First-principles data

Formula	Space group	Method	Remark	Highest optical phonon frequency at Γ [cm-1]	experiment
B1 ZrN	-	PBEsol	without LO-TO splitting	501	-
hexagonal-diamond Ge	P63/mmc	PET-OMAD-S (machine-learned potential)	without LO-TO splitting	285	highest zone-centre phonon = 299 cm⁻¹ (4-layer polytype, powder, Raman)